First-principles data

As measured, GaTe (P63/mmc) has a smallest direct gap of 1.45 eV (film, optical transmission). HSE06@PBE gives a two-dimensional structure of rhombohedral GaTe (space group R3m) (1 monolayer) a calculated smallest direct gap of 2.644 eV.
In the lab, Al2O3 (α, R-3c) shows a band gap of 8.8 eV (300 K). PBE0@PBE gives rhombohedral Al₂O₃ (space group R3̄) a calculated smallest direct gap of 8.507 eV.
GGA-PBEsol gives the (001) surface of WMo (space group Imma) (18.0 Å film) a work function of 4.79 eV.
GGA-PBE gives the point defect W_{Nb} in rhombohedral NbLi₂AsO₆ (space group R3) (on 1 of 4 sublattice sites) (remark: doubtful: it includes the strain energy of another functional's geometry) a substitution energy of 2.22 eV.
In experiments on bulk PbSe (rocksalt, Fm-3m), the smallest direct gap is 0.29 eV (300 K, direct). r2SCAN meta-GGA predicts that the B1 PbSe (001) surface (9.2 Å slab) has a calculated smallest direct gap of 1.083 eV.
PBE+D3(BJ) gives a sheet of VMn3O8 (space group R-3m) (1 layer) a cleavage energy of 0.28 J/m².
SevenNet-0 (machine-learned potential) predicts that the (100) surface of LaAlO3 (space group I4/mcm) (8.1 Å film) has a surface energy of 1.18 J/m².
In the lab, InAgTe2 (I-42d) shows a volume of 33.02 Å³/atom (diffraction). GGA-PBE gives rhombohedral InAgTe₂ (space group R3m) a volume of 35.2 Å³ per atom.